DFT results

1. ZrSi₅C₆ in P3m1: PET-OMAD-S (machine-learned potential) volume 11.3 Å³/atom
2. Al2SeS in P-6m2: PBEsol+D3(BJ) volume 21.9 Å³/atom
3. In₂GaAlAs₄ in Pmm2, biaxial ε_∥ = +1.5%, (100) plane: PET-OMat-S (machine-learned potential) volume 27.1 Å³/atom
4. W₂Mo₂S₃Se₅ in P3m1: PBE+D3(BJ) volume 18.8 Å³/atom
5. FeVN2Br2 in P-6m2: rev-vdW-DF2 volume 16.7 Å³/atom
6. PtO8ICl in R3: DFT-LDA volume 13.6 Å³/atom
7. bcc V: DFT (PBEsol) volume 13.1 Å³/atom; vs lab value: volume 13.88 Å³/atom (diffraction)
8. In2Ga2AlP5 in R3m, at 1.5 GPa: GFN1-xTB (tight binding) volume 23.0 Å³/atom
9. FeCo₂ in P6̄m2, at 4 gigapascals: SevenNet-0 (machine-learned potential) volume 10.5 Å³/atom
10. Co₃Ge₂ in P6̄m2, +0.75% [0001] uniaxial strain: CHGNet 0.3.0 (machine-learned potential) volume 13.0 Å³/atom
11. In2GaAlN4 in Pm, +2% uniaxial strain along [010]: GFN1-xTB (tight binding) volume 15.0 Å³/atom
12. GeSi₅C₅Sn in P3m1, biaxial ε_∥ = -1%, (0001) plane: PET-OMat-S (machine-learned potential) volume 12.6 Å³/atom
13. alpha′-Ag₃In: AM05 volume 18.1 Å³/atom; vs lab value: volume 17.79 Å³/atom (diffraction)
14. HfO2 in Pca21, -1% uniaxial strain along [100]: PET-MAD-S 1.6 (machine-learned potential) volume 11.1 Å³/atom; vs lab value: unstrained HfO2 (P21/c): volume 11.53 Å³/atom (diffraction)
15. InHgO in Cmme, at 9 gigapascals: DFT (PBEsol) volume 17.4 Å³/atom
16. GeBi₄Te₇ in P3̄m1: DFT-LDA volume 31.5 Å³/atom